Simulation summary

1. cubic LaH2, biaxially strained by +1% in the (001) plane: r²SCAN cell volume per atom 15 Å³/atom [experiment: unstrained LaH2 (Fm-3m): volume 15.00 Å³/atom (diffraction)]